At the r²SCAN level, LiAgF₂ [No. 166] shows a computed smallest direct gap of 3.579 eV.
At the PBE0@PBE level, Cs₄F₂ICl [No. 83] shows a computed band gap of 5.01 eV.
According to LAK, Si₂GeSn [No. 115] (uniaxially strained by +1.6% along [110], zero transverse strain) has a computed smallest direct gap of 0.731 eV.
At the PET-OMat-S (machine-learned potential) level, Nb₂WMo₂ [No. 139] (-4.5% axial strain in the [100] direction) shows a volume of 16.5 Å³ per atom.
According to SCAN, Al5NP4 [Imm2] (-1.6% uniaxial strain along [010]) has a computed band gap of 0.96 eV.
According to GW (G0W0@PBE), LuTaO₄ [No. 115] (at a pressure of 1.5 GPa) (remark: doubtful: the step to a band edge, which was taken from another method's bands, may not hold here) has a computed smallest direct gap of 2.531 eV.
According to AM05, Cr2SbTe [P-6m2] (-1.2% biaxial strain in the (0001) plane) has a density of states within about 0.2 eV of the Fermi level of 0.630 states/eV per atom, a mean Fermi velocity of 3.951 10⁵ m/s, a spin polarisation near the Fermi level of 25.97 %, a largest spin moment on one atom of 2.821 μB, an energy relative to the unstrained cell of 2.834 meV/atom and a mean in-plane stress, positive in tension of -1.948 GPa.
When unstrained Mn3SnN (Pm-3m) is measured, the ordered moment is 2.5 μB (powder, for Mn, 250 K, neutron diffraction). At the PBE level, Mn₃SnN [No. 166] (+1.5% (0001) biaxial strain, out-of-plane dimension fixed) shows a density of states within about 0.4 eV of the Fermi level of 0.647 states/eV per atom, a largest spin moment on one atom of 2.773 μB, an energy relative to the unstrained cell of 4.540 meV/atom and a mean in-plane stress, positive in tension of 4.001 GPa.
At the r²SCAN level, Sb [Im-3m] shows a density of states within about 0.4 eV of the Fermi level of 0.596 states/eV per atom and an energy relative to the Pm-3m structure of 271.3 meV/atom.
As measured, CuAlO2 (R-3m) has an electronic permittivity of 3.6 (single crystal, along c, refractive index from interference fringes). At the PBE+D3(BJ) level, delafossite CuAlO₂ [No. 166] shows a lowest optical phonon at the zone centre (negative if imaginary) of 150.4 cm⁻¹, a mean electronic relative permittivity of 5.646, a long-wavelength refractive index (mean over directions) of 2.376 and a birefringence (extraordinary less ordinary index) of -0.342.
At the r²SCAN level, TaNbCN [No. 25] shows a lowest optical phonon at the zone centre (negative if imaginary) of 162.4 cm⁻¹.
According to PET-MAD-S 1.6 (machine-learned potential), β-NiS (+1% isotropic strain within the (0001) plane) has an energy relative to the unstrained cell of 1.831 meV/atom and a mean in-plane stress, positive in tension of 2.026 GPa.
According to PBEsol, CsInCl₂ [No. 63] has a computed smallest direct gap of 1.433 eV.
According to HSE06@PBE, ZrPtS₄ [No. 10] (+0.75% isotropic strain within the (100) plane) has a computed smallest direct gap of 1.810 eV.
According to MACE-MPA-0 (machine-learned potential), WZrSi2 [Pmc21] has a formation energy of -0.37 eV per atom.
At the CHGNet 0.3.0+D3(BJ) (machine-learned potential) level, W₃MoSe₈ [No. 44] shows a volume of 20.0 Å³ per atom.
At the r²SCAN level, SiGe [No. 25] shows a density of 3.917 g/cm³, a mean distance to the nearest neighbour of 2.388 Å, a lattice constant a of 3.924 Å, a lattice constant b of 7.846 Å, a lattice constant c of 5.547 Å and a mean distance from the Ge site to its 4 nearest neighbours of 2.421 Å.
At the PBE level, ScMn2Al9 [P6/mmm] shows a formation energy of -0.20 eV per atom.
As measured, HAlO2 (boehmite, Cmcm) has a formation enthalpy of -987.4 kJ/mol (298 K). At the PBEsol+D3(BJ) level, delta-HAlO₂ [No. 31] shows a formation energy of -2.41 eV per atom.
According to PBE, Sr₂ZrHfO₆ [No. 124] has a mean electron effective mass of 0.68 electron masses.
At the r²SCAN level, PrPdInO₄ [No. 107] shows a net magnetic moment of 0.25 μB per atom.
At the PBE level, CdHgS₂ [No. 156] (-1% axial strain in the [0001] direction) shows an energy relative to the unstrained cell of 0.464 meV/atom and a uniaxial stress, positive in tension of -0.563 GPa.
According to r²SCAN, LiTaTeO₆ [No. 74] has a formation energy of -2.00 eV per atom.
At the PBEsol level, Ta₁₀Ge₅Si [No. 42] (+1.2% isotropic strain within the (001) plane) shows a density of states within about 0.4 eV of the Fermi level of 0.382 states/eV per atom, an energy relative to the unstrained cell of 5.433 meV/atom and a mean in-plane stress, positive in tension of 4.521 GPa.